DFT results

compound & symmetry & case & functional & remark & result & experiment \\
\hline
MoO$_6$W & P4/mmm & +1% isotropic strain within the (001) plane & DFT (r2SCAN) & - & strain-induced change in total energy 5.574 meV atom⁻¹; direction-averaged in-plane stress σ$_{ip}$ (positive for tension) 6.344 GPa & - \\
CaCu$_2$Se$_4$Sr & P4/mmm & -0.75% isotropic strain within the (100) plane & DFT (PBE) & - & density of states N(E) averaged over approximately E$_F$ ± 0.2 eV 0.318 states/eV per atom; strain-induced change in total energy 0.721 meV atom⁻¹; direction-averaged in-plane stress σ$_{ip}$ (positive for tension) -0.562 GPa & - \\
rock-salt TiN & Fm-3m & - & PW91 & without LO-TO splitting & highest optical phonon frequency at Γ 511 cm-1 & - \\
Pt4S3Se4Te & Cm & - & r2SCAN+D3(BJ) & - & calculated density 8.795 g/cc; avg. NN distance r$_{NN}$ 2.401 angstrom; a-axis lattice constant 26.43 angstrom; unit-cell parameter b 3.632 angstrom; length of lattice vector c 5.205 angstrom; cell angle beta (conventional cell) 93.83 degrees & - \\
HfN$_3$NbZr & P$\bar{3}$m1 & uniaxial strain ∥ [11$\bar{2}$0]: -1% & DFT (PBE) & - & volume per atom 11.5 Å³/atom & - \\
zinc aluminate spinel & Fd$\bar{3}$m & uniaxial strain ∥ [001]: -0.8% & DFT (PBE) & - & volume per atom 9.7 Å³/atom & unstrained ZnAl2O4 (Fd-3m): volume 9.46 Å³/atom (diffraction) \\
O$_4$Ta & P4/mcc & - & DFT (PBEsol) & - & volume per atom 10.5 Å³/atom & - \\
CoGe$_3$ & P4$_2$/mnm & - & WC & doubtful: it includes the strain energy of another functional's geometry & heat of formation 0.12 eV/atom & - \\